Benchmark for NdZn11 (I41/amd)

### Volume
| source | value | notes |
|---|---|---|
| lab | 16.07 Å³/atom | diffraction |
| r²SCAN | 15.5 Å³/atom | calculated |